[DFT-r2SCAN] Au4In2SbAs (I4/mmm, no. 139): heat of formation = -0.1 eV per atom
[DFT-HSE06] AgBa2SbO6 (I4/m, no. 87): computed bandgap = 2.1 eV
[rVV10] C7H13Cl2N (P212121) (remark: without LO-TO splitting): highest optical phonon frequency at Γ = 3051 cm-1
[DFT-r2SCAN] CdMg3CsP3 (Pmm2, no. 25): heat of formation = -0.7 eV per atom
[DFT-PBEsol] Cu3Au-type SnPt3 (remark: doubtful: two programs disagree under PBEsol): n(193 nm) = 1.826
[DFT (LDA)] Te (Pm-3m): computed bandgap = 0.0 eV; vs lab value: Te (trigonal): band gap 0.33 eV (thermal gap)
[DFT-r2SCAN] V2O5 (Pbam, no. 55): conduction-band effective mass = 1.01 mₑ
[PET-OMat-S (machine-learned potential)] Pt2Ni3Al5 (P2/m), +1.2% uniaxial strain along [001]: elastic strain energy = 0.438 meV per atom, uniaxial stress (tension positive) = 0.843 GPa
[HISS] Pt2NiZn (I4/mmm), no spin (remark: doubtful: it includes the strain energy of another functional's geometry): energy with respect to the ferromagnetically initialized state = 1148 meV per Ni atom
[HSE03] Ni3PdTi2HfP4 (Pm, no. 6): average volume per atom = 14 Å³/atom
[DFT-PBEsol] GaIn4Mg4 (Cm, no. 8): computed bandgap = 0.0 eV
[DFT-HSE06] Cd3Ag2Y2 (C2/m, no. 12): average volume per atom = 23 Å³/atom
[EAM (force field)] Pd5Co (C2/m, no. 12): polycrystalline shear modulus in the Voigt-Reuss-Hill approximation = 58.09 GPa, VRH-averaged elastic modulus E = 159.1 GPa, VRH Poisson's ratio = 0.370, isotropic aggregate V_P = 4.941 km s⁻¹, transverse elastic wave velocity in the polycrystal = 2.247 km s⁻¹, Debye temperature from elastic wave velocities = 311.3 K
[DFT-r2SCAN] TaMo2TiSi4 (Pmm2, no. 25), under biaxial strain of -1.2% in the (100) plane (remark: doubtful): near-Fermi-level density of states (DOS, window half-width ≈ 0.2 eV) = 0.407 states/eV per atom, elastic strain energy = 4.696 meV per atom
[GLLB-SC] SnMg4SiO8 (P3m1, no. 156): computed direct gap E_g,dir = 5.894 eV
[DFT-r2SCAN] PtPdYb2Sb2 (P-4m2, no. 115): C44 = 35.61 GPa, VRH Poisson's ratio = 0.317, isotropic aggregate V_P = 3.638 km s⁻¹, transverse elastic wave velocity in the polycrystal = 1.885 km s⁻¹, Debye temperature from elastic wave velocities = 218.8 K
[DFT-HSE06] CuIrNiAl (Pmmm): min. optical phonon freq. at Γ (imag. as negative) = 88.28 cm-1
[SOGGA11] VP (I41md, no. 109): average volume per atom = 14 Å³/atom; vs lab value: VP (P63/mmc): volume 13.62 Å³/atom (diffraction)
[PET-OMat-S (machine-learned potential)] Zn2UP2O10 (C2/m, no. 12): K_0 = 90 GPa
[rVV10] Pt2Hf2S6TeSe (P1, no. 1): heat of formation = -0.9 eV per atom
[optB88-vdW] TiCaH4 (R-3m, no. 166): heat of formation = -0.5 eV per atom
[evGW@r2SCAN] As4Te5 (P21/m, no. 11): computed bandgap = 1.5 eV
[PET-MAD-S 1.6+D3(BJ) (machine-learned potential)] Sn2HfS4Se2 (C2/m, no. 12): polycrystalline shear modulus in the Voigt-Reuss-Hill approximation = 18.08 GPa, VRH-averaged elastic modulus E = 45.69 GPa, VRH Poisson's ratio = 0.263
[GAM] TiZrHf2O8 (C2/m, no. 12) (remark: doubtful): conduction-band effective mass = 1.23 mₑ